crystal & symmetry & system & method & remark & result & measured \\
\hline
Al3 Ca3 O14 Sn2 V1 & No. 150 & - & r2SCAN & - & volume 12.5 Å3/atom & - \\
In3 Mn1 Sr1 & No. 221 & - & r2SCAN & - & G_VRH 23.52 GPa; Young's modulus E in the Hill approximation 59.74 GPa; maximum local spin moment 3.158 μ_B; Poisson's ratio ν_H in the Hill approximation 0.270; longitudinal wave velocity of the polycrystalline aggregate 3.547 km s⁻¹; polycrystalline transverse sound velocity 1.990 km s⁻¹ & - \\
Cr1 N1 V2 & No. 194 & - & r2SCAN & doubtful: a missing or small moment may come from starting with too little spin, or none & volume 10.8 Å3/atom & - \\
Al3 O12 Sc3 W1 & No. 146 & - & OFR2 & - & harmonic mean of the directional hole effective masses 7.009 m₀ & - \\
Mg4Se2I3Br & Cm & - & r2SCAN+D3(BJ) & doubtful & electron effective mass m* 0.40 m₀ & - \\
Ir8Si & I4/mmm & - & MACE-MPA-0 (machine-learned potential) & - & incompressibility 384 GPa & - \\
Ag5 F4 I1 & No. 87 & - & HSE06 & - & computed direct band gap 2.204 eV & - \\
rock-salt HfN & No. 225 & - & r2SCAN & - & volume 11.5 Å3/atom & volume 11.53 Å³/atom (diffraction) \\
TaRuSi & Pnma & on the lattice of TaCoSi & r2SCAN & - & average distance from each atom to its closest neighbor 2.391 angstrom; avg. NN distance at the Ru site (12 neighbors) 2.635 angstrom & - \\
Ga2Te5 & I4/m & +3% uniaxial strain along [100], other dimensions held & HSE06 & - & computed E_g 1.64 eV & Ga2Te5 (I4/m): smallest direct gap 1.36 eV (film, optical absorption corrected for scattering) \\
Cd3 Pb1 S2 Te2 & No. 160 & - & r2SCAN+rVV10 & - & harmonic mean of the directional hole effective masses 0.344 m₀ & - \\
Ag1 In2 Na1 Se4 & No. 39 & - & HSE06 & doubtful: it includes the strain energy of another functional's geometry & energy per atom referenced to the I-4 atomic arrangement 45.96 meV per atom & - \\
Te3 Y8 & No. 12 & +1% biaxial strain in the (100) plane & PBEsol & - & volume 29.0 Å3/atom & - \\
As1 S5 Sc3 Y3 & No. 8 & - & PET-MAD-S 1.6 (machine-learned potential) & - & volume 20.0 Å3/atom & - \\
WTiSn2Se8 & C2/m & +1% biaxial strain in the (001) plane & r2SCAN & - & maximum first-shell bond length around tin 2.764 angstrom; strain along the (001) plane normal -0.539 % & - \\
ordered Ga₀.₅In₀.₅P₀.₅As₀.₅ & No. 25 & - & LDA & doubtful: the gap is so narrow that the bands may be crossed or inverted & computed direct band gap 0.072 eV & - \\